Simulation summary

With MACE-MPA-0 (machine-learned potential), we obtain for ScNbN2Cl2 (P-6m2, hexagonal) an elastic constant C44 of 3.91 GPa.
With EAM (force field), we obtain for PtCo2Ni (P4/mmm, tetragonal) an elastic constant C44 of 91.07 GPa, a Poisson's ratio (Hill average) of 0.366, a longitudinal speed of sound in a polycrystal of 4.571 km/s, a transverse speed of sound in a polycrystal of 2.102 km/s and an elastic Debye temperature of 310.4 K.
Calculations on PbBi2TiO6 (R3, rhombohedral) with MACE-MPA-0+D3(BJ) (machine-learned potential) yield an elastic constant C44 of 20.99 GPa, a Poisson's ratio (Hill average) of 0.412, a longitudinal speed of sound in a polycrystal of 3.405 km/s, a transverse speed of sound in a polycrystal of 1.314 km/s and an elastic Debye temperature of 179.4 K.
Calculations on NbSiC2 (P3m1, trigonal) with SevenNet-0 (machine-learned potential) yield an elastic constant C44 of 52.12 GPa, a Poisson's ratio (Hill average) of 0.350, a longitudinal speed of sound in a polycrystal of 7.495 km/s, a transverse speed of sound in a polycrystal of 3.598 km/s and an elastic Debye temperature of 522.5 K.
With vdW-DF-cx, we obtain for HgCd2S2Se (P3m1, trigonal) an elastic constant C44 of 10.70 GPa, a Poisson's ratio (Hill average) of 0.391, a longitudinal speed of sound in a polycrystal of 3.508 km/s, a transverse speed of sound in a polycrystal of 1.487 km/s and an elastic Debye temperature of 167.0 K.
With GFN1-xTB (tight binding), we obtain for 2H-aluminium phosphide an elastic constant C44 of 30.78 GPa.
Calculations on Ga3Al2N3As2 (R3m, rhombohedral) with MACE-MPA-0 (machine-learned potential) yield an elastic constant C44 of 25.94 GPa, a Poisson's ratio (Hill average) of 0.348, a Vickers hardness (empirical estimate) of 4.727 GPa, a longitudinal speed of sound in a polycrystal of 5.231 km/s, a transverse speed of sound in a polycrystal of 2.525 km/s and an elastic Debye temperature of 339.7 K.
Calculations on spinel CdY2Se4 (Fd-3m, cubic) with DFT (PBE) yield an elastic constant C44 of 22.99 GPa, a Poisson's ratio (Hill average) of 0.344, a longitudinal speed of sound in a polycrystal of 3.932 km/s, a transverse speed of sound in a polycrystal of 1.915 km/s and an elastic Debye temperature of 207.7 K.
Calculations on TaRhCo2 (P4/mmm) with SevenNet-0 (machine-learned potential) yield an elastic constant C44 of 60.00 GPa, a Poisson's ratio (Hill average) of 0.388, a longitudinal speed of sound in a polycrystal of 4.816 km/s, a transverse speed of sound in a polycrystal of 2.060 km/s and an elastic Debye temperature of 293.8 K.
Calculations on MgCdHgSe3 (P3m1, trigonal) with PET-OMAD-S (machine-learned potential) yield an elastic constant C44 of 11.42 GPa, a Poisson's ratio (Hill average) of 0.377, a longitudinal speed of sound in a polycrystal of 3.375 km/s, a transverse speed of sound in a polycrystal of 1.500 km/s and an elastic Debye temperature of 166.6 K.
In experiments on MoSi2 (I4/mmm), the Debye temperature is 684 K. In experiments on MoSi2 (tetragonal, I4/mmm), the Poisson's ratio is 0.167 (sample density 6.041 g/cm3, about 97% dense). Calculations on beta-MoSi2 (P6222) with DFT (PBEsol) yield an elastic constant C44 of 149.0 GPa, a Poisson's ratio (Hill average) of 0.210, a longitudinal speed of sound in a polycrystal of 8.260 km/s, a transverse speed of sound in a polycrystal of 5.004 km/s and an elastic Debye temperature of 696.0 K.
With r2SCAN meta-GGA, we obtain for tetragonal hafnium dioxide an elastic constant C44 of 18.13 GPa.
Calculations on FeCu (R-3m, rhombohedral) with PET-OMat-S (machine-learned potential) yield an elastic constant C44 of 52.10 GPa.
Experimentally, As (R-3m) has a Debye temperature of 282 K (compiled low-temperature limit). Calculations on sc arsenic with DFT-LDA yield an elastic constant C44 of 23.99 GPa, a Poisson's ratio (Hill average) of 0.298, a longitudinal speed of sound in a polycrystal of 4.790 km/s, a transverse speed of sound in a polycrystal of 2.568 km/s and an elastic Debye temperature of 315.3 K.
Calculations on BaTaAsO2 (P4/mmm, tetragonal) with SevenNet-l3i5 (machine-learned potential) yield an elastic constant C44 of 32.65 GPa, a Poisson's ratio (Hill average) of 0.286, a longitudinal speed of sound in a polycrystal of 5.295 km/s, a transverse speed of sound in a polycrystal of 2.897 km/s and an elastic Debye temperature of 367.4 K.
With SevenNet-l3i5+D3(BJ) (machine-learned potential), we obtain for Ga4Se3S (P3m1, trigonal) an elastic constant C44 of 6.09 GPa.